DFT results

[DFT (r2SCAN)] CGaLaScY (Pmmm, no. 47), -1.6% biaxial strain parallel to (001): electronic density of states near the Fermi level (within about 0.4 eV) = 0.439 states/eV per atom, ΔE vs. the undeformed cell = 6.135 meV atom⁻¹, mean in-plane normal stress in the tension-positive convention = -2.563 GPa
[DFT (r2SCAN)] Au₂CuTa₃Zn₆ (Cmmm, no. 65): volume = 15 Å^3/atom
[PBEsol0] S₈Sn₃Ti (R3̄m, no. 166): calculated band gap Eg = 2.1 eV
[hybrid DFT (HSE06)] S₆SeTeTi₄ (P3m1, no. 156): calculated band gap Eg = 0.0 eV
[MACE-MPA-0 (machine-learned potential)] Bi₄MgO₈ (P1̄, no. 2): bulk modulus K = 77 GPa
[DFT (PBEsol)] AgIrRu₄ (P3m1, no. 156) (remark: without LO-TO splitting): highest optical phonon frequency at Γ = 274 cm-1
[DFT (r2SCAN)] GeMoSe₃Te (Pm, no. 6), with the lattice vectors of SnMoSe₃Te: electronic density of states near the Fermi level (within about 0.2 eV) = 0.392 states/eV per atom
[DFT (r2SCAN)] MnO₆PbW (P312, no. 149), with the lattice vectors of BaMnWO₆: magnetic moment = 0.3 μ_B/atom
[TM] AgSr₅ (P4/mmm, no. 123), (100) plane strained biaxially by +2%, remaining dimensions unchanged: electronic density of states near the Fermi level (within about 0.2 eV) = 1.239 states/eV per atom
[HSEsol] AuCuO (P21/m), -0.5% biaxial strain in the (100) plane: calculated minimum direct energy gap = 1.433 eV
[DFT (LDA)] calcium difluoride (CaF₂) (Fm3̄m, no. 225), +3% biaxial strain parallel to (110): orientationally averaged effective hole mass (harmonic average) = 1.861 mₑ, ΔE vs. the undeformed cell = 11.30 meV atom⁻¹, mean in-plane normal stress in the tension-positive convention = 4.499 GPa
[N12] LuAg2O4 (I41/a), on the lattice of LuCu2O4 (remark: doubtful: the cells may be in different spin or electronic states, so their differences needn't come from the stated change): electronic density of states near the Fermi level (within about 0.4 eV) = 0.498 states/eV per atom
[DFT (PBEsol)] Ag2SiO3 (P212121), -1.6% uniaxial strain along [010]: orientationally averaged effective hole mass (harmonic average) = 1.635 mₑ, ΔE vs. the undeformed cell = 0.437 meV atom⁻¹, longitudinal stress in uniaxial tension (+) or compression (−) = -0.538 GPa
[rev-vdW-DF2] HfPtS₃Te (P3m1, no. 156), [0001] axis strained by +4.5%, remaining dimensions unchanged: median photon energy of the optical transitions = 2.642 eV, ΔE vs. the undeformed cell = 3.444 meV atom⁻¹, longitudinal stress in uniaxial tension (+) or compression (−) = 1.070 GPa
[PET-MAD-S 1.6 (machine-learned potential)] Ga5N3PAs (Imm2): elastic Debye temperature θD = 463.9 K
[HSE06+D3] butter of arsenic (AsCl₃) (R3̄, no. 148), P = 6 GPa: lowest Γ-point phonon frequency excluding acoustic modes (imaginary reported as negative) = 79.29 cm-1
[PET-MAD-S 1.6+D3(BJ) (machine-learned potential)] carbon dioxide (CO₂) (R3̄c, no. 167), P = 0.5 GPa: volume = 14 Å^3/atom [experimental value: CO2 (Pa-3) at ambient pressure: volume = 14.82 Å³/atom (150 K, diffraction)]
[hybrid DFT (HSE06)] AgAl₃NiPtZr₃ (P6̄2c, no. 190) (remark: doubtful: it includes the strain energy of another functional's geometry): E_form = -0.7 eV per atom
[DFT (r2SCAN)] Ge₂NiPt (Pm, no. 6), +1.2% biaxial strain parallel to (100): first-shell Ge bond distance (max.) = 2.983 angstrom, (100) out-of-plane strain = -1.293 %
[DFT (LDA)] PbSn2CdTe4 (Pmm2) (remark: doubtful: it includes the strain energy of another functional's geometry): E_form = -0.2 eV per atom
[DFT (LDA)] WNi2Ga (P4/mmm): electronic density of states near the Fermi level (within about 0.2 eV) = 0.806 states/eV per atom, average Fermi velocity = 4.042 10⁵ m/s
[DFT (r2SCAN)] AgC₂Na (P4₂/mmc, no. 131): volume = 22 Å^3/atom
[hybrid DFT (HSE06)] FeIr₂Mo (P4/mmm, no. 123): bulk modulus K = 349 GPa
[DD-RSH-CAM] C₂H₆Zn (P2₁/c, no. 14): calculated minimum direct energy gap = 7.405 eV
[hybrid DFT (HSE06)] As₂Ba₂CaCd₂MgSb₂ (Cm, no. 8): volume = 30 Å^3/atom
[rev-vdW-DF2] Pt₄S₅Te₃ (Pm, no. 6): E_form = -0.4 eV per atom
[DFT (LDA)] AgAu₂Sn₄ (R3̄m, no. 166), P = 3 GPa: electronic density of states near the Fermi level (within about 0.2 eV) = 0.394 states/eV per atom
[hybrid DFT (HSE06)] Ir₂SSeSn₂ (Pc, no. 7), (010) plane strained biaxially by +2.4%, remaining dimensions unchanged (remark: doubtful): orientationally averaged effective hole mass (harmonic average) = 0.313 mₑ
[vdW-DF-cx] yttrium oxytelluride (Y₂O₂Te) (I4/mmm, no. 139), +2% biaxial strain parallel to (110): calculated minimum direct energy gap = 2.144 eV
[hybrid DFT (HSE06)] Ba₂GdO₆Sb (P4/mmm, no. 123), P4/mmm-type order, 67% pairs of dissimilar atoms: magnetic moment = 0.7 μ_B/atom
[PET-OMAD-S (machine-learned potential)] Mg2CdBN3 (P63/mmc): bulk modulus K = 101 GPa
[rVV10] C₁₀H₄Br₂N₄S₄ (P2₁/c, no. 14): volume = 15 Å^3/atom [experimental value: volume = 15.41 Å³/atom (296 K, diffraction)]